Calculated properties

hybrid DFT (HSE06) predicts that KO7ScTa2 (space group I-4m2) has a calculated electronic band gap of 3.70 eV.

DFT (r2SCAN) gives BiK2Li (space group P6/mmm) a calculated electronic band gap of 0.46 eV.

DFT-PBE predicts that defect chalcopyrite cadmium aluminum sulfide has a mean atomic volume of 23.3 Å³/atom. When CdAl2S4 (I-4) is measured, the volume is 22.82 Å³/atom (diffraction).

DFT-PBE predicts that Ba2BiO6Pr (space group P2_1/c) has a mean atomic volume of 17.3 Å³/atom.

DFT-PBE predicts that BaCdO2 (space group Pnma) has a mean atomic volume of 17.4 Å³/atom. Experimentally, it has a volume of 16.86 Å³/atom (diffraction).

the RPA on formation and cohesion (on PBEsol's orbitals) gives Ge2LaPd2 (space group I4/mmm) a compound formation energy from RPA total energies of -0.88 eV/atom.

DFT (r2SCAN) predicts that Br6NaP (space group R3) has a mean atomic volume of 30.2 Å³/atom.

DFT-PBE gives BrFe3O4 (space group Cc) a formation energy per atom of -1.08 eV/atom.